r²SCAN predicts that La1 Rh1 Sn1 (space group P$\bar{6}$2m) has a λ$_{ep}$ of 0.99, a share of the total EPC constant due to the three lowest-frequency phonon branches of 21 %, a T$_c$ of 7.2 K, a superconducting Tc from anisotropic theory of 7.8 K, a McMillan T$_c$ of 7.3 K and a T$_c$^AD of 7.6 K. In the lab, it shows an electron–phonon coupling constant of 0.47 (single crystal, by McMillan's formula, McMillan formula with mu* = 0.10) and a superconducting temperature of 1.9 K (from the heat capacity, on a single crystal). r²SCAN gives MoN (space group P63/mmc) a λ$_{ep}$ of 0.76, a share of the total EPC constant due to the three lowest-frequency phonon branches of 43 %, a T$_c$ of 8.9 K, a superconducting Tc from anisotropic theory of 9.6 K, a McMillan T$_c$ of 9.9 K and a T$_c$^AD of 10 K. When MoN (cubic, Fm-3m) is measured, the superconducting temperature is 12.5 K (onset, approximate). r²SCAN predicts that Be13 Er1 (space group Fm$\bar{3}$c) has a λ$_{ep}$ of 0.32, a share of the total EPC constant due to the three lowest-frequency phonon branches of 5 %, a critical temperature for superconductivity with the 4f electrons treated as nonmagnetic of 0.00 K, a superconducting critical temperature T$_c$ in anisotropic theory with 4f magnetism ignored of 0.00 K, an electronic heat capacity coefficient renormalised by electron-phonon coupling of 7.4 mJ/(K² mol of formula units) and a density of states at the Fermi level for both spins of 0.17 per eV per atom. r²SCAN predicts that Ba2 Sb1 (space group I4/mmm) has a λ$_{ep}$ of 0.37, a share of the total EPC constant due to the three lowest-frequency phonon branches of 42 %, a T$_c$ of 0.00 K, a superconducting Tc from anisotropic theory of 0.21 K, an electronic heat capacity coefficient renormalised by electron-phonon coupling of 4.2 mJ/(K² mol of formula units) and a density of states at the Fermi level for both spins of 0.43 per eV per atom. PBEsol + spin-orbit coupling gives La2 Ni1 Sb4 (space group P$\bar{4}$m2) a λ$_{ep}$ of 0.39, a share of the total EPC constant due to the three lowest-frequency phonon branches of 25 %, a T$_c$ of 0.17 K, a superconducting Tc from anisotropic theory of 0.20 K, a McMillan T$_c$ of 0.19 K and a T$_c$^AD of 0.20 K. r²SCAN predicts that Ag2 Si2 Sm1 (space group I4/mmm) has a λ$_{ep}$ of 0.20, a share of the total EPC constant due to the three lowest-frequency phonon branches of 19 %, a critical temperature for superconductivity with the 4f electrons treated as nonmagnetic of 0.00 K, a superconducting critical temperature T$_c$ in anisotropic theory with 4f magnetism ignored of 0.00 K, an electronic heat capacity coefficient renormalised by electron-phonon coupling of 2.8 mJ/(K² mol of formula units) and a density of states at the Fermi level for both spins of 0.19 per eV per atom. PBEsol + spin-orbit coupling predicts that TaCr2 (space group Fd-3m) has a λ$_{ep}$ of 0.78, a share of the total EPC constant due to the three lowest-frequency phonon branches of 18 %, a T$_c$ of 8.4 K, a superconducting Tc from anisotropic theory of 9.1 K, a McMillan T$_c$ of 8.9 K and a T$_c$^AD of 9.3 K. GGA-PBEsol predicts that Co2 Ge1 La1 P1 (space group I4mm) has a minority-spin electron-phonon coupling constant λ of 0.27 and a λ$_{tr}$ (minority spin) of 0.27.